Simulation summary

With PET-OMAD-S (machine-learned potential), we obtain for RbLaS2 (rubidium lanthanum sulfide) (R-3m, No. 166) a cell volume per atom of 29.7 Å3/atom. As measured, it has a volume of 30.54 Å³/atom (293 K, diffraction).
Calculations on BePb3S2Te2 (R3m, No. 160) with optB86b-vdW yield a harmonic average of the effective mass of holes over crystal directions of 0.652 mₑ.
Calculations on SrZnCdF6 (strontium zinc cadmium fluoride) (P312, No. 149) with PBEsol (remark: doubtful) yield a harmonic average of the effective mass of holes over crystal directions of 4.384 mₑ.
Calculations on intermetallic VAu5 (P2/m, No. 10) (+1.5% biaxial (001) strain at constant perpendicular cell length) with PBEsol yield a magnetic moment of 0.00 Bohr magnetons per atom.
Calculations on GaB3As3Sb (P3m1, No. 156) with B3LYP yield a calculated VBM–CBM gap of 1.21 eV.
With r2SCAN, we obtain for ordered Ga0.2Al0.8P (I-4, No. 82) a lowest zone-centre optic mode frequency (negative when imaginary) of 142.7 cm⁻¹, an average lattice thermal conductivity at 300 K of 43.16 W/(m·K), a lattice thermal conductivity κ⊥ (normal to c) at 300 K of 43.37 W/(m·K), a c-axis phonon thermal conductivity κph at T = 300 K of 42.74 W/(m·K) and an isotopically pure lattice thermal conductivity κ_pure at 300 K, averaged over x, y and z of 44.13 W/(m·K).
Calculations on Y2Tl2SSe3 (P3m1) with r2SCAN yield a unit-cell edge length a of 4.121 Å, a c of 15.44 Å, a density ρ of 6.257 g/cm3 and an average nearest-neighbor distance ⟨dNN⟩ of 2.950 Å.
Calculations on intermetallic Zr6ZnSn (Pm-3, No. 200) with PET-OMat-S (machine-learned potential) yield a G_VRH of 47.10 GPa, an E_VRH of 121.0 GPa, a C11 of 191.3 GPa, a C12 of 44.61 GPa, a C44 of 34.74 GPa and a Poisson's ratio (Hill) of 0.284.
Calculations on MgSnPAs (I212121, No. 24) with PBEsol (remark: doubtful) yield a static dielectric constant ε0 of 13.2.
Calculations on ordered Zn0.25Cd0.75Te (I-42m, No. 121) with HISS+SOC yield a calculated VBM–CBM gap of 1.66 eV.
With SevenNet-l3i5 (machine-learned potential), we obtain for intermetallic MgSm2Y (P4mm, No. 99) a B0 of 43 GPa.
With PBEsol, we obtain for In3Al3PSb5 (P3m1, No. 156) a B0 of 51 GPa.
Calculations on In2TeS4 (I4/m) with r2SCAN yield a harmonic average of the effective mass of holes over crystal directions of 2.331 mₑ.
With PBEsol, we obtain for BaCaPF (P4/nmm, No. 129) a G_VRH of 16.17 GPa, an E_VRH of 42.64 GPa, a C11 of 79.67 GPa, a C12 of 16.51 GPa and a C13 of 30.73 GPa.
Calculations on intermetallic Al2RuGa3 (R-3m, No. 166) (lattice fixed to that of Mg2RuGa3) with WC yield an electronic density of states near the Fermi level (within about 0.2 eV) of 0.556 states/eV per atom.
With HSE06, we obtain for K2InGaH4 (potassium indium gallium hydride) (Amm2, No. 38) a density ρ of 2.720 g/cm3, a unit-cell edge length a of 4.758 Å, a lattice parameter b of 5.522 Å, a c of 12.39 Å and an average nearest-neighbor distance around In (CN = 2) of 1.834 Å.
With r2SCAN, we obtain for La2PSb (P4/mmm) (remark: without LO-TO splitting) a highest optical phonon frequency at Γ of 160 cm⁻¹.
With r2SCAN, we obtain for Al5PAs2Sb2 (R3m, No. 160) a cell volume per atom of 24.9 Å3/atom.
With PET-MAD-S 1.6 (machine-learned potential), we obtain for RbLaIn2I6 (R3) an E_f of -1.38 eV atom⁻¹.
Calculations on Li2TiO3 (lithium metatitanate) (Imm2, No. 44) with PET-MAD-S 1.6 (machine-learned potential) (remark: without LO-TO splitting) yield a highest optical phonon frequency at Γ of 621 cm⁻¹.
Calculations on CsRb2TlCl4 (cesium rubidium thallium chloride) (P2/m, No. 10) with HSE06 yield a lowest zone-centre optic mode frequency (negative when imaginary) of 19.60 cm⁻¹.
With r2SCAN+SOC, we obtain for InGa5P4As2 (P1) a CBM effective mass of 0.11 mₑ.
With PBEsol, we obtain for VMoP2 (vanadium molybdenum phosphide) (Pmm2, No. 25) (superlattice with 1/1 periodicity) an electronic density of states near the Fermi level (within about 0.4 eV) of 0.498 states/eV per atom, a G_VRH of 136.7 GPa, an E_VRH of 337.5 GPa, a direction-averaged Drude plasma frequency of 4.142 eV, a direction-averaged ρλ of 12.28 10⁻¹⁶ Ω m² and a Poisson's ratio (Hill) of 0.235.
With PBEsol, we obtain for Li2PtO3 (lithium platinate) (C2/m, No. 12) a cell volume per atom of 9.2 Å3/atom.
With SevenNet-l3i5 (machine-learned potential), we obtain for Cd2ThS4 (cadmium thorium sulfide) (Cmmm, No. 65) a cell volume per atom of 25.1 Å3/atom.
With HSE06, we obtain for NiMoP2 (P63/mmc) a calculated VBM–CBM gap of 0.00 eV.
Calculations on Zr2CO (Pmma, No. 51) with r2SCAN yield a calculated VBM–CBM gap of 0.00 eV.
Calculations on MgMoIr2 (P4/mmm) with r2SCAN yield a θD from elastic constants of 398.3 K.
Calculations on Ag3NbS2TeSe (Cm, No. 8) (-2% equibiaxial strain in (001)) with HISS yield a calculated min. direct gap of 2.701 eV.
Calculations on RbPtO6I (P312) (+1.6% biaxial strain in the (11-20) plane) with PBEsol yield a lowest zone-centre optic mode frequency (negative when imaginary) of 59.50 cm⁻¹, an average high-frequency dielectric constant of 4.145 and a polarization-averaged long-wavelength refractive index of 2.036.
With WC, we obtain for Sn3PbSe2Te2 (Fmm2, No. 42) an E_f of -0.40 eV atom⁻¹.
With optB88-vdW, we obtain for Li2Ga2Se3Te (C2, No. 5) (-1% equibiaxial strain in (010)) a calculated min. direct gap of 1.948 eV.